First-principles data

According to hybrid DFT (HSE06), half-Heusler ScNiSb (space group F-43m) has a calculated band gap of 0.39 eV. Measurements on it find a band gap of 0.38 eV (Arrhenius fit of resistivity). According to DFT (r2SCAN), Ba4SnIr2O12 (space group R-3m, no. 166) (remark: the magnetic order is undecided) has a highest magnetic moment on any atom of 0.99 Bohr magnetons and a net magnetization of 0.00 T. At the hybrid DFT (HSE06) level, CoBr2 (space group I-42d, no. 122) shows a calculated band gap of 3.93 eV. In the lab, CoBr2 (P-3m1) shows a band gap of 3.0 eV (film, 1 layer, scanning tunnelling spectroscopy). At the r2SCAN+U+rVV10 level, YFeAsO6 (space group P-1, no. 2) shows a highest magnetic moment on any atom of 3.95 Bohr magnetons, a net magnetization of 0.00 T and a FM stabilisation energy against the most favourable competing order of -100 meV per magnetic atom. According to r2SCAN+rVV10, AlGeSe (space group P-3m1, no. 164) has an atomic volume of 24.2 Å3/atom. According to DFT (r2SCAN), NiW2O6 (space group P21/c, no. 14) has an atomic volume of 10.8 Å3/atom. According to r2SCAN+U+rVV10, Bi2FePdO6 (space group P-1, no. 2) has an E_f of -1.26 eV/atom. At the DFT (r2SCAN) level, KGaTe2 (space group I4/mcm, no. 140) shows an atomic volume of 32.6 Å3/atom. At the DFT (r2SCAN) level, V9InSn2 (space group P42/mmc, no. 131) shows a B_0 of 114 GPa. At the DFT (r2SCAN) level, Ti2FeRh2Sn2 (space group P-4m2, no. 115) shows an atomic volume of 16.9 Å3/atom. At the r2SCAN+rVV10 level, SbI2Cl (space group Pnma) shows an E_f of -0.57 eV/atom. According to DFT-PBEsol, Ti4MnAl3 (space group P4/mmm, no. 123) has a magnetic moment of 0.03 μ_B/atom. At the r2SCAN+U level, Bi2CoMnO6 (space group C2/c, no. 15) shows an E_f of -1.51 eV/atom. According to r2SCAN+rVV10, IrSbTe4 (space group P21, no. 4) has an atomic volume of 30.0 Å3/atom. According to r2SCAN+U, SmCuO3 (space group Pnma) has an E_f of -2.26 eV/atom. At the DFT (r2SCAN) level, Mn2CoPd (space group Fm-3m) shows a ρ_calc of 8.49 g/cm^3, a formation energy with respect to competing phases of 121 meV/atom, an E_coh per atom of 4.07 eV/atom and a density of states at the Fermi level of 0.38 per eV per atom.